Calculated properties

Calculations on WSTe (space group No. 160) (-1.5% biaxial strain parallel to (0001), zero out-of-plane strain) with DD-RSH-CAM yield a calculated VBM–CBM gap of 1.05 eV.

With rev-vdW-DF2, we obtain for B19 TiPt (space group Pmma) (-1% biaxial strain in the (001) plane) a calculated VBM–CBM gap of 0.00 eV.

Calculations on Cs5RbAu4I2 (space group No. 12) with r²SCAN+D3(BJ)-ATM+SOC yield a calculated VBM–CBM gap of 3.01 eV.

With LDA, we obtain for NaCaLuF6 (space group No. 143) a calculated VBM–CBM gap of 7.23 eV.

With HISS+SOC, we obtain for Ge3Si (space group No. 166) a calculated VBM–CBM gap of 1.12 eV.

With HSE12s, we obtain for FeGa2S4 (space group No. 111) (using the FeGa2Se4 cell parameters) a calculated VBM–CBM gap of 2.33 eV.

Calculations on AuRhCu2 (space group No. 123) with HISS (remark: doubtful: it relaxed to a cell whose proportions differ from the given one's by over 8%) yield a calculated VBM–CBM gap of 0.00 eV.

With evGW0@r²SCAN, we obtain for Mg2STe (space group I-42d) (at 1 GPa) a calculated VBM–CBM gap of 4.25 eV.

Calculations on La4Sc (space group No. 166) (at 2 GPa) with r²SCAN+SOC yield a calculated VBM–CBM gap of 0.00 eV.

With GW (G0W0 from r²SCAN), we obtain for Te (space group No. 152) (-0.5% strain applied along the [0001] axis) a calculated VBM–CBM gap of 1.10 eV. Measurements on unstrained Te (hexagonal, P3121) find a band gap of 0.33 eV.

Calculations on anatase TiO2 (+0.75% strain applied along the [100] axis) with GFN1-xTB (tight binding) yield a calculated VBM–CBM gap of 1.70 eV. Experimentally, unstrained TiO2 (anatase, I41/amd) has a band gap of 3.21 eV.

With HSE06, we obtain for Sr4AsBiO (space group No. 107) a calculated VBM–CBM gap of 1.70 eV.

With HISS, we obtain for V6In2N (space group No. 225) a calculated VBM–CBM gap of 0.00 eV.

Calculations on Zn5S2Se3 (space group No. 44) (+2.4% strain applied along the [010] axis) with PBEsol yield a calculated VBM–CBM gap of 1.40 eV. In experiments on ZnS0.4Se0.6 (alloy, F-43m), the band gap is 2.83 eV (film, optical transmittance).

With HSE06, we obtain for Hf2MoSiC4 (space group No. 156) (under uniaxial strain of +2.25% in the [1-100] direction, other dimensions fixed) a calculated VBM–CBM gap of 0.00 eV.

Calculations on AuSn2 (space group No. 15) with WC yield a calculated VBM–CBM gap of 0.00 eV. In experiments on AuSn2 (Pbca), the band gap is 0 eV (a metal, no gap).

With r²SCANh, we obtain for KRbMg2Bi2 (space group No. 99) a calculated VBM–CBM gap of 1.25 eV.

Calculations on InAlPAs (space group No. 156) ([1-100]–[0001] shear strain: +1.5%) with HSE06 yield a calculated VBM–CBM gap of 1.71 eV.

Calculations on Ge2SiC (space group No. 25) (biaxial ε∥ = +1.5%, (001) plane) with HSE06 yield a calculated VBM–CBM gap of 0.00 eV.

Calculations on Ti3MoSi2 (space group No. 65) with SCAN yield a calculated VBM–CBM gap of 0.00 eV.

Calculations on Cu2RhAl3 (space group No. 65) with HISS+SOC yield a calculated VBM–CBM gap of 0.00 eV.

Calculations on SnPtS2TeSe (space group C2/m) (+2.4% uniaxial strain along [010]) with N12-SX yield a calculated VBM–CBM gap of 1.05 eV.

Calculations on antiperovskite Sr3PbO (space group No. 221) (+2% biaxial strain parallel to (110), zero out-of-plane strain) with HSE06 yield a calculated VBM–CBM gap of 0.20 eV.

Calculations on CsAuCdSe2 (space group Cmme) (+1.5% biaxial strain in the (001) plane) with HSE06 yield a calculated VBM–CBM gap of 2.69 eV.

With PBEsol+DMFT, we obtain for SrCo3Ga2 (space group No. 191) a calculated VBM–CBM gap of 0.00 eV.

With LDA, we obtain for cubic double perovskite Sr2AlNbO6 a calculated VBM–CBM gap of 2.99 eV.

With r²SCAN+SOC, we obtain for Pt2AgAu (space group No. 10) (+2% biaxial strain parallel to (001), zero out-of-plane strain) a calculated VBM–CBM gap of 0.00 eV.

Calculations on YCo2Ag (space group No. 123) with r²SCAN+SOC yield a calculated VBM–CBM gap of 0.00 eV.

With HSE12s, we obtain for HfTiGe (space group I4/mmm) a calculated VBM–CBM gap of 0.00 eV.

Calculations on CdIn4Sb4S (space group No. 160) with HISS yield a calculated VBM–CBM gap of 0.63 eV.

With MS2, we obtain for Lu2PtO2 (space group No. 139) (using the La2PtO2 cell parameters) a calculated VBM–CBM gap of 0.00 eV.

With WC, we obtain for Mg2ScNbO6 (space group R3) a calculated VBM–CBM gap of 3.72 eV.